Simulation summary

r2SCAN+rVV10 gives TaNiRhZn [I-4m2] (on the lattice of TaIrRhZn) a total magnetic moment per atom of 0.00 μ_B/atom.

r2SCAN+D3(BJ) predicts that 2H-WS2 [P63/mmc] (-4.5% uniaxial strain along [1-100]) (remark: without LO-TO splitting) has a maximum zone-center phonon frequency (no LO-TO splitting) of 452 1/cm. When WS2 (P63/mmc) is measured, the highest zone-centre phonon is 438 cm⁻¹ (at 300 K, by infrared reflectance, on a pressed pellet).

PET-OMat-S (machine-learned potential) predicts that CdZn3STe3 [#38] has a Voigt–Reuss–Hill shear modulus of 20.44 GPa, a Hill-averaged Young's modulus of 53.26 GPa, a Γ-point frequency of the computational cell's topmost phonon branch of 249.5 1/cm, a Poisson's ratio νH in the Hill approximation of 0.303, a longitudinal sound speed in the polycrystalline material of 3.713 km/s and a transverse elastic wave velocity in the polycrystal of 1.974 km/s.

HSE12s predicts that ZrNi2Si2 [#139] has a lowest zone-center optical phonon frequency (negative if imaginary) of 176.1 1/cm.